DFT results

Compound, Space group, Case, experimental value, Functional, Remark, Result
TaWMoN3, R3, "Pb_W defect, 1-in-4 doping, with +0.75% equibiaxial strain parallel to (0001)", -, PET-OMat-S (machine-learned potential), -, substitution energy E_sub 4.3 eV
Hg5STe4, R3m, -, -, PET-OMat-S (machine-learned potential), -, elastic modulus C44 12.20 GPa; Poisson's ratio (Voigt–Reuss–Hill average) 0.324
Nb6GaGe, Pm-3, -, -, DFT (PBE), -, DOS near EF (about ±0.4 eV) 1.183 states/eV per atom; alloy formation enthalpy from the Pm-3n parent compounds Nb3Ge and Nb3Ga -0.229 meV/atom
In2GaP3, P3m1, "(11-20) surface plane, 8.1 Å thick film", -, HSE06@PBE, -, IP 5.7 eV
"hausmannite (manganese(II,III) oxide)", -, "N_O defect, substituted fraction x = 1/16", -, r2SCAN meta-GGA, not the ground state, total spin moment ms of the cell 51 μ_B; largest atomic spin magnetic moment 3.961 μ_B
La2YS3, Immm, -, -, PET-OMAD-S (machine-learned potential), -, polycrystalline transverse sound velocity 2.373 km s⁻¹; θD from the mean sound velocity 279.1 K
NbC (niobium carbide), F-43m, "(1 1 0) surface plane, 10.2 Å thick film", -, WC, -, DOS near EF (about ±0.2 eV) 0.478 states/eV per atom
Ga5P2As3, Cm, "Ga_P⁰ defect, 30-atom host supercell", -, r2SCAN meta-GGA, -, mean radial displacement of the defect's first coordination shell (positive outward) 0.044 angstrom; maximum host-atom displacement 0.094 angstrom
Sn2SiGeO8, Immm, "F substituting for O (next to 1 Ge, 1 Si and 1 Sn), 1 in 16", -, r2SCAN meta-GGA, -, a-axis lattice constant 6.112 angstrom; b 6.369 angstrom; c-axis length 6.568 angstrom; volume change per atom 3.540 %
NaYAgIn, -, "(110) slab, film thickness ~8 Å", -, DFT (PBEsol), -, vacuum work function 3.4 eV
LiCo3Fe3SiGe3, R3m, -, -, PET-OMat-S (machine-learned potential), -, formation energy -0.2 eV atom⁻¹
face-centered cubic copper, -, "(0 0 1) surface plane, 14.5 Å thick film", Cu (Fm-3m): mean surface energy = 1.75 J/m² (in ultra high vacuum or helium), DFT (PBE), -, specific surface energy 1.4 J/m²
Li2PtF6 (lithium hexafluoroplatinate(IV)), P42/mnm, "(0 0 1) surface plane, 18.3 Å thick film", -, DFT-LDA, -, E_vac − E_CBM 4.5 eV
MgZnO2, Pmc21, -, "MgZnO2 (alloy, P63mc): band gap = 4.5 eV (film)", PBEsol+U, -, calculated electronic band gap 2.2 eV
Ti2NbN3, I4/mmm, "V_Nb⁰ defect, 30-atom host supercell", -, DFT (PBEsol), -, DOS near EF (about ±0.4 eV) 0.379 states/eV per atom
monoclinic hafnium oxide, -, "(0 1 0) surface plane, 10.3 Å thick film", -, MACE-MPA-0 (machine-learned potential), -, specific surface energy 2.4 J/m²